We ran DFT (PBEsol) on trigonal Zn3Cd4MgS8 (P3m1, No. 156) (-1.6% uniaxial strain along [0001]) and found that its volume is 22.2 Å³/atom.
When hexagonal Kr (P63/mmc, No. 194) is calculated with r2SCAN+D3(BJ), the volume is 46.3 Å³/atom.
Measurements on SnSe (Fm-3m) find a volume of 27.27 Å³/atom (diffraction). When monoclinic SnSe (P21/m, No. 11) is calculated with r2SCAN+rVV10, the volume is 26.8 Å³/atom.
In experiments on unstrained CS14 (R-3m), the volume is 25.30 Å³/atom (diffraction). We ran PET-OMAD-S+D3(BJ) (machine-learned potential) on rhombohedral CS14 (R-3m, No. 166) (-1.5% biaxial strain in the (0001) plane) and found that its volume is 22.1 Å³/atom.